BaNbRhO6 (P312) by SevenNet-0 (machine-learned potential) => volume 16 Å3/atom
NbAuSe$_2$ (P6$_3$/mmc, hexagonal) by PET-OMAD-S (machine-learned potential) => volume 21 Å3/atom
HfTi3Pd4In2Sb2 (C2) by DFT-PBEsol => volume 20 Å3/atom
TaAg$_8$ (I4/mmm, tetragonal) by PET-OMAD-S (machine-learned potential) => volume 17 Å3/atom
Cu$_2$O$_3$ (copper sesquioxide) (Fdd2, orthorhombic) by SevenNet-l3i5 (machine-learned potential) => volume 10 Å3/atom
Co$_4$ZnSi$_3$ (R3, rhombohedral) by PET-OMat-S (machine-learned potential) => volume 11 Å3/atom
YZnAl (P-62m) by DFT-PBEsol => volume 20 Å3/atom
Fe$_2$Se$_3$ (diiron triselenide) (R-3c, rhombohedral) by SevenNet-0 (machine-learned potential) => volume 17 Å3/atom
Li$_3$NbO$_4$ (trilithium niobate) (C2/m, monoclinic) by DFT-PBEsol => volume 9 Å3/atom; vs experiment: volume 9.48 Å³/atom (300 K, diffraction)
Hf$_2$NiGe$_2$ (C2/m, monoclinic) by DFT-PBEsol => volume 16 Å3/atom
CdZn$_2$S$_3$ (Cc, monoclinic) by PET-OMat-S (machine-learned potential) => volume 22 Å3/atom
HfS2Br2 (C2/m) by SCAN+rVV10 => volume 26 Å3/atom
NbW2 (P21/m) by DFT-PBEsol => volume 16 Å3/atom
TlSe-type In$_{0.5}$Ga$_{0.5}$Se by DFT-PBEsol => volume 25 Å3/atom
ordered PbSn$_2$Zn$_{0.5}$Hg$_{0.5}$Se$_4$ (C2/m, monoclinic) by PET-OMat-S (machine-learned potential) => volume 27 Å3/atom
ordered Pt$_3$Si$_{0.5}$Ge$_{0.5}$ (I-42m, tetragonal) by PET-OMat-S (machine-learned potential) => volume 15 Å3/atom